Ga2NP (space group Cm) by PET-OMat-S (machine-learned potential) → V/N 15.9 Å³/atom
Ag2MgSiTe4 (space group No. 121), -0.5% [110] uniaxial strain by N12 → V/N 30.6 Å³/atom
TaMnSr2O6 (space group No. 225) by DFT-PBEsol (remark: doubtful) → V/N 11.8 Å³/atom
AlCdCoRh (space group No. 216) by DFT-r2SCAN (remark: doubtful: the cells may be in different spin or electronic states, so their differences needn't come from the stated change) → V/N 14.0 Å³/atom
InPd3Ag3Sb (space group No. 44), under biaxial strain of +1.2% in the (010) plane by PET-OMat-S (machine-learned potential) → V/N 18.2 Å³/atom
AgSbTe2 (space group Amm2) by OFR2 → V/N 26.9 Å³/atom; vs measured: AgSbTe2 (P4/mmm): volume 27.91 Å³/atom (293 K, diffraction)
Cu3La3Sb4 (space group No. 220), under biaxial strain of +1.5% in the (110) plane by PET-OMat-S (machine-learned potential) → V/N 24.7 Å³/atom
ZnTlI3 (space group No. 12) by DFT (LDA) → V/N 34.8 Å³/atom